First-principles data

C11H18O3S2 (space group No. 4) was studied in r²SCAN+rVV10, where its density-of-states mass of conduction electrons equals 1.8 m₀, its conduction-band effective DOS at 300 K equals 5.8e+19 cm⁻³, its E_CB2 − E_CB1 equals 0.35 eV, its hole eff. mass equals 42 m₀, its hole DOS effective mass equals 21 m₀ and its effective density of states at the valence band edge at 300 K equals 2.5e+21 cm⁻³.
Within hybrid DFT (HSE06), LaDy3S6 (space group No. 11) (remark: 4f levels left out) is found to have a computed bandgap energy of 1.8 eV.
Within DFT (r2SCAN), Ba3ScB9O18 (space group No. 176) is found to have a ⟨q_Bader⟩(Ba) of 1.70 e, a ⟨q_Bader⟩(Sc) of 2.20 e, a ⟨q_Bader⟩(B) of 2.41 e and a ⟨q_Bader⟩(O) of -1.61 e.
Within DFT (r2SCAN), Ca4Ag3Sn (space group No. 166) is found to have a CIE 1976 lightness of 79, a CIE 1976 a* coordinate of 5, a CIELAB yellow-blue coordinate b* of 19 and a C* of 20.
Sr2CeZrO6 (space group No. 14) was studied in DFT (r2SCAN), where its E_f equals -3.5 eV per atom.
Within DFT (r2SCAN), Zr6NiAs2 (space group No. 189) is found to have a Zr–Ni nearest-neighbor distance of 2.59 Å and a Zr–As nearest-neighbor distance of 2.87 Å.
Ti6Co5Pt (space group Immm) was studied in DFT (r2SCAN), where its ω_p equals 3.32 eV, its root-mean-square Fermi velocity equals 2.92 ×10⁵ m/s, its ρ_0λ product equals 14.1 ×10⁻¹⁶ Ω m², its smallest intraband plasma frequency equals 3.16 eV, its largest principal plasma frequency equals 3.52 eV and its resistivity–mean free path product along the best axis equals 12.7 ×10⁻¹⁶ Ω m².
Within DFT (r2SCAN), LaRh5 (space group No. 74) is found to have a ρλ product along the least favorable axis of 13.3 ×10⁻¹⁶ Ω m².
Within DFT (r2SCAN), TiP2S6 (space group No. 84) is found to have a ⟨q_Bader⟩(Ti) of 1.85 e, a ⟨q_Bader⟩(P) of 1.40 e and a ⟨q_Bader⟩(S) of -0.78 e.
NiAl2Cl8 (space group No. 15) was studied in r²SCAN+U+rVV10, where its hole mass 9° off the ab-plane normal equals 5.5 m₀, its effective hole mass parallel to b equals 6.0 m₀ and its m_h at 9° to [100] equals 9.9 m₀.
C8H10FNO4 (space group No. 5) was studied in r²SCAN+rVV10, where its volume equals 8 Å3/atom. In the lab, C8H10FNO4 (C2) shows a volume of 8.82 Å³/atom (150 K, diffraction).
Gd3RuO7 (space group No. 63) was studied in DFT (r2SCAN), where its Ru-site V_zz equals 6.88 ×10²¹ V/m², its η of the EFG at Ru equals 0.03, its magnitude of the Ru quadrupole coupling constant equals 76.5 MHz and its highest ν_NQR(Ru) equals 22.9 MHz.
Within r²SCAN shifted to the HSE06 gap, Y5Tc2O12 (space group No. 12) is found to have a computed absorption onset energy minus bandgap of 0.11 eV, a direct absorption onset at α = 10 μm⁻¹ of 1.32 eV, an α at 589 nm (direct transitions only) of 0.00 per μm and an ideal PCE at 0.5 μm absorber thickness (direct transitions only) of 16.0 %.
Nb6NiSn2 (space group No. 189) was studied in DFT (r2SCAN), where its volume equals 18 Å3/atom.
Ta5CrRu4 (space group No. 123) was studied in DFT (r2SCAN), where its C11 equals 456 GPa, its C12 equals 152 GPa, its C13 equals 184 GPa, its C33 equals 370 GPa, its C44 equals 83.0 GPa and its C66 equals 86.3 GPa.
Within DFT (r2SCAN), MgNb4Ru5 (space group No. 123) is found to have an average Bader volume of Mg of 5.4 Å^3, an average Bader volume of Nb of 13.1 Å^3 and an average Bader volume of Ru of 19.9 Å^3.